At the PBEsol level, hafnium disilicide (I4/mmm) shows a cell volume per atom of 15.7 Å^3/atom. Experimentally, HfSi2 (Cmcm) has a volume of 16.23 Å³/atom (diffraction). At the MACE-MPA-0 (machine-learned potential) level, Si2SbAsTe5 (P3m1) (P3m1 order with 10% unlike pairs) (remark: doubtful: it includes the strain energy of another functional's geometry) shows an E − E(P3m1 order, 20% unlike pairs) of 4.341 meV atom⁻¹. At the HSE03 level, Pb3STe2 (I4/mmm) shows a calculated minimum direct energy gap of 0.610 eV. According to TPSS, TaNbS8 (P422) (+3.6% shear strain between [100] and [001]) has a density of states N(E) averaged over approximately EF ± 0.2 eV of 0.250 states/eV per atom, a total energy per atom referenced to zero strain of 3.202 meV atom⁻¹ and a shearing stress (τ) of 1.515 GPa. According to PBE, MnZn3 (Pm-3m) (remark: not the ground state) has a C12 of 73.11 GPa, a C44 of 68.56 GPa, a maximum spin magnetic moment on a single atom of 2.917 μ_B, a Voigt-Reuss-Hill Poisson ratio ν_VRH of 0.282, a longitudinal acoustic velocity (polycrystalline average) of 4.487 km s⁻¹ and a transverse sound velocity vt of the polycrystalline aggregate of 2.473 km s⁻¹. Experiment gives MnZn3 (α) an ordered moment of 2.5 μB (for Mn, neutron diffraction). According to PBE+D3(BJ), AlBP2 (P-6m2) (at 4.5 GPa) has a dilatation ΔV/V of -10.47 %. According to PBE, rock-salt HfC (Fm-3m) has a Voigt-Reuss-Hill Poisson ratio ν_VRH of 0.196, a longitudinal acoustic velocity (polycrystalline average) of 6.197 km s⁻¹, a transverse sound velocity vt of the polycrystalline aggregate of 3.811 km s⁻¹ and a Debye temperature (elastic) of 538.1 K. Experimentally, it has a Poisson's ratio of 0.18 (cubic) and a Debye temperature of 552 K (NaCl type, from elastic constants). According to PBEsol, a nanosheet of WMoS4 (+2% biaxial strain in its plane) (remark: without LO-TO splitting) has a highest optical phonon frequency at Γ of 451 cm⁻¹. At the LAK level, HfSnSi2O8 (P2) shows a conduction-band effective mass of 0.47 m₀. At the PBEsol level, rubidium aluminate (Fd-3m) (-0.8% biaxial strain in the (111) plane) (remark: doubtful) shows a hole eff. mass (directional harmonic avg.) of 1.674 m₀. According to PBEsol, Sn3Si7C2 (P3m1) (at 4 GPa) has a dilatation ΔV/V of -4.838 %. According to mBJ, vanadium monoxide (R-3m) (+1% uniaxial strain along [0001]) has a maximum spin magnetic moment on a single atom of 2.461 μ_B.